crystal & space group & method & result & lab value \\
\hline
ScGaN₂ & No. 166 & PBEsol & calculated density 5.763 g/cc; average nearest-neighbour interatomic distance 2.163 angstrom; cell parameter a 3.090 angstrom; c-axis length 29.84 angstrom; average of the 6 shortest interatomic distances from the Ga site 2.147 angstrom & - \\
Ag₂CrO₄ & No. 63 & PBEsol & calculated density 5.853 g/cc; average nearest-neighbour interatomic distance 1.824 angstrom; cell parameter a 5.994 angstrom; length of lattice vector b 9.139 angstrom; c-axis length 6.872 angstrom; average first-shell bond length around the Ag site 2.375 angstrom & Ag2CrO4 (orthorhombic, Pnma): density 5.625 g/cm³ \\
CsCl-type YZn & - & PBEsol & calculated density 5.868 g/cc; average nearest-neighbour interatomic distance 3.049 angstrom; cell parameter a 3.521 angstrom; average of the 8 shortest interatomic distances from the Y site 3.049 angstrom & a = 3.56 Å (diffraction) \\
IrMo2Al & P4/mmm & PBEsol & calculated density 11.58 g/cc; average nearest-neighbour interatomic distance 2.742 angstrom; cell parameter a 2.755 angstrom; c-axis length 7.767 angstrom; average of the 12 shortest interatomic distances from the Mo site 2.752 angstrom & - \\
rocksalt YBi & No. 225 & PBE & calculated density 7.813 g/cc; average nearest-neighbour interatomic distance 3.163 angstrom; cell parameter a 6.327 angstrom; average of the 6 shortest interatomic distances from the Bi site 3.163 angstrom & a = 6.261 Å \\
CoCu & No. 187 & PBE & calculated density 8.864 g/cc; average nearest-neighbour interatomic distance 2.492 angstrom; cell parameter a 2.492 angstrom; c-axis length 4.266 angstrom; average of the 12 shortest interatomic distances from the Cu site 2.532 angstrom & - \\
AgBiAsI & No. 160 & PBE+D3(BJ) & calculated density 7.826 g/cc; average nearest-neighbour interatomic distance 2.879 angstrom; cell parameter a 4.155 angstrom; c-axis length 22.08 angstrom; average of the 6 shortest interatomic distances from the As site 2.855 angstrom & - \\
HfVN2 & P-6m2 & PBE & calculated density 10.39 g/cc; average nearest-neighbour interatomic distance 2.152 angstrom; cell parameter a 2.976 angstrom; c-axis length 5.366 angstrom; average of the 6 shortest interatomic distances from the V site 2.123 angstrom & - \\